DFT results

As measured, unstrained ZnS (zincblende, F-43m) has a band gap of 3.68 eV (300 K). With PBE0@PBE, we obtain for zinc-blende ZnS [F-43m] (+0.8% biaxial strain in the (001) plane) a calculated smallest direct gap of 4.098 eV. With DFT (PBEsol), we obtain for hexagonal InGaO3 [P63/mmc] (remark: without LO-TO splitting) a top optical phonon of 648 cm⁻¹. With DFT (PBEsol), we obtain for ZnBeSeTe [#160] (+1% strain applied along the [0001] axis) an elastic constant C33 of 125.7 GPa, an elastic constant C44 of 29.51 GPa, an energy relative to the unstrained cell of 0.704 meV/atom, a uniaxial stress, positive in tension of 1.148 GPa, a Poisson's ratio (Hill average) of 0.266 and a longitudinal speed of sound in a polycrystal of 4.536 km/s. Calculations on Al₂InN₃ [#156] with WC yield a calculated smallest direct gap of 1.290 eV. As measured, unstrained Al4C3 (R-3m) has a highest zone-centre phonon of 864.4 cm⁻¹ (powder, Raman). Calculations on rhombohedral Al₄C₃ (ε_biax = +1% in the (0001) plane, all other strains zero) with DFT (PBEsol) (remark: without LO-TO splitting) yield a top optical phonon of 855 cm⁻¹. With HSE06@PBE, we obtain for LuOF [#166] a calculated smallest direct gap of 7.280 eV. Calculations on L12 Cu₃Pt (at 3 GPa) with PW91 yield a volume of 13 Å³ per atom. With DFT (PBEsol), we obtain for MoRuCo2 [P4/mmm] (on the lattice of TaRuCo2) a net moment of 0.0 μB per atom. With DFT (PBEsol), we obtain for Cd2SSe [P-4m2] (-1% uniaxial strain along [001]) a mean transverse strain of 0.419 %. Experiment gives SiO2 (P42/mnm) an optical gap of 8.75 eV (single crystal, 290 K, optical absorption threshold). Calculations on stishovite (SiO2) [P42/mnm] with HSE06@PBE yield a calculated band gap of 7.7 eV. Calculations on AlCuTa₂ [#123] with DFT (PBEsol) (remark: doubtful) yield a Drude plasma energy (along c) of 3.199 eV and a resistivity times mean free path, ρλ (along c) of 22.55 10⁻¹⁶ Ω m². Calculations on RuZr₂Si [#194] with PET-MAD-S 1.6 (machine-learned potential) yield an energy of formation of -0.3 eV per atom.